[evGW0@r2SCAN] high tridymite (silicon(IV) oxide): computed band gap E_g = 8.90 eV [lab value: SiO2 (phase not stated): band gap 9.0 eV (indirect)]
[HSE06] Cr21VNb2 (space group C2/m, monoclinic): computed band gap E_g = 0.00 eV
[HSE06] Cr3K2CsTe6 (space group C2/m, monoclinic): computed band gap E_g = 0.69 eV
[HISS] PdPtHfMg (space group F-43m, cubic): computed band gap E_g = 0.00 eV
[HSEsol] CV2 (space group Pbcn, orthorhombic), (110) surface plane, 10.6 Å thick: computed band gap E_g = 0.00 eV [lab value: bulk VC0.5 (alloy, orthorhombic, Pbcn): band gap 0 eV (a metal, no gap)]
[vdW-DF2] La2Ti2O7 (lanthanum dititanate) (space group C2/m, monoclinic), (110) surface plane, 5.8 Å thick: computed band gap E_g = 3.38 eV [lab value: bulk La2Ti2O7 (monoclinic perovskite, P21): band gap 3.8 eV]
[HISS] GaPt3Fe (space group C2/c, monoclinic), (100) surface plane, 6.5 Å thick: computed band gap E_g = 0.00 eV
[WC] Mg3Y3PtPd2 (space group P-62m), (10-10) surface, 19.0 Å film: computed band gap E_g = 0.00 eV
[HSEsol] Cd5ZnTe6 (space group P31m), (10-10) surface, 6.8 Å film: computed band gap E_g = 2.52 eV
[HSE06@PBE] wurtzite gallium monophosphide (space group P63mc, hexagonal), (11-20) surface plane, 7.7 Å thick: computed band gap E_g = 2.46 eV [lab value: GaP (wurtzite, P63mc): band gap 2.13 eV (nanostructure, 4 K)]
[HSE06] IrFe2 (space group C2/m, monoclinic), (110) surface plane, 10.5 Å thick: computed band gap E_g = 0.00 eV
[rVV10] Zr2Se3Te (space group Cm): computed band gap E_g = 0.00 eV
[r2SCAN] Ti3Cu2O (space group P4132): computed band gap E_g = 0.00 eV
[HISS] TaMo2 (space group P4/mmm): computed band gap E_g = 0.00 eV
[HSE06] In2AuPd8 (space group C2/m, monoclinic), (001) surface plane, 12.1 Å thick: computed band gap E_g = 0.00 eV
[AM05] Cu8Ni (space group I4/mmm, tetragonal), (001) surface plane, 7.1 Å thick: computed band gap E_g = 0.00 eV